cubic LiLuC [F4̄3m], on the lattice of LiScC
functional: TASK
theoretical E_g: 1.20 eV

orthorhombic Ag₂SnSe₂Te [Cmc2₁]
functional: GW (G0W0 from r2SCAN)
theoretical E_g: 0.51 eV

tetragonal In₆AlSb₇ [I4̄m2]
functional: HSE
theoretical E_g: 0.53 eV

half-Heusler TiPtGe [F-43m]
functional: evGW0@r2SCAN
theoretical E_g: 1.37 eV

InAl3As2SbP [Pm]
functional: HSE
theoretical E_g: 1.24 eV

trigonal Mo₂Ru₃Ni [P3m1], +1.5% shear strain between [11-20] and [1-100]
functional: HISS
theoretical E_g: 0.00 eV

chalcopyrite copper aluminum disulfide, at 8 GPa
functional: M08-SO
theoretical E_g: 5.32 eV
observed: CuAlS2 (chalcopyrite, I-42d) at ambient pressure: band gap 3.5 eV

Zn2Al3 [R-3m]
functional: HSE
theoretical E_g: 0.00 eV

Ca5VO6 [C2/m], +2% uniaxial strain along [010], other dimensions held
functional: r2SCANh
remark: not the ground state
theoretical E_g: 2.48 eV

tetragonal InAl₂P₃ [I4̄m2]
functional: HSE
theoretical E_g: 2.26 eV

orthorhombic Pt₂Ni₂CuRu₃ [Fmmm], +2% biaxial strain in the (001) plane, other dimensions held
functional: PBEsol+DMFT
theoretical E_g: 0.00 eV

K2SrMgP2 [P-4m2]
functional: HSEsol
theoretical E_g: 1.84 eV

orthorhombic NbRu₃ [Pmm2], on the lattice of MoRu3
functional: r²SCAN
theoretical E_g: 0.00 eV
observed: unstrained NbRu3 (phase not stated): band gap 0 eV (a metal, no gap)

CoFePt2 [I-4m2]
functional: GGA-PBEsol
remark: not the ground state
theoretical E_g: 0.00 eV

tetragonal RbKCaH₄ [I4mm]
functional: RS-DDH
theoretical E_g: 5.99 eV

tetragonal Cd₂SnGeN₄ [I4̄], on the lattice of Zn2SnGeN4
functional: B3LYP
theoretical E_g: 2.16 eV

monoclinic AgSeO₃ [P2₁/m], +3% biaxial strain in the (001) plane
functional: HSE
theoretical E_g: 2.26 eV

MgNi3S4 [P-43m], +1.5% shear strain between [001] and [110]
functional: r2SCAN+rVV10
theoretical E_g: 0.00 eV

orthorhombic LiMgGaO₃ [Imm2], on the lattice of LiMgInO3
functional: DSH
theoretical E_g: 5.31 eV

FeGa2Te4 [P-42m], -2.4% uniaxial strain along [001]
functional: HSE
remark: not the ground state
theoretical E_g: 0.88 eV

Hf2SSe2Te [P3m1], on the lattice of Ge2SSe2Te
functional: LAK
theoretical E_g: 0.00 eV

PbSnF4 [Amm2]
functional: HSE
remark: doubtful: it relaxed to a cell whose proportions differ from the given one's by over 8%
theoretical E_g: 4.41 eV
observed: PbSnF4 (fluorite, Fm-3m): band gap 3.5 eV (quenched to room temperature)

monoclinic Ba₄Tl₃InBi₄ [Cm]
functional: HSE
theoretical E_g: 0.94 eV

PtTe2 [Fd-3m]
functional: HSE12
theoretical E_g: 0.45 eV
observed: PtTe2 (layered 1T, P-3m1): band gap 0.5 eV (monolayer, scanning tunneling spectroscopy)

PbCdSSe [P3m1]
functional: r2SCANh
theoretical E_g: 2.18 eV

In3GaSe3S [Cm]
functional: r2SCAN+D3(BJ)
theoretical E_g: 1.02 eV

In4SSeTe4 [Pm]
functional: rVV10
theoretical E_g: 0.00 eV

orthorhombic V₅Pd [Cmmm], -0.75% uniaxial strain along [001]
functional: HSE
theoretical E_g: 0.00 eV

tetragonal Tl₂TaSI₅ [I4mm]
functional: GGA-PBEsol
theoretical E_g: 0.49 eV

orthorhombic LaAlOTe₂ [Pca2₁]
functional: HSE
theoretical E_g: 1.61 eV

trigonal TaWS₃Te [P3m1]
functional: SCAN+rVV10
theoretical E_g: 0.00 eV

cubic Ba₂CaSeO₆ [Fm3̄m]
functional: SCAN
theoretical E_g: 2.85 eV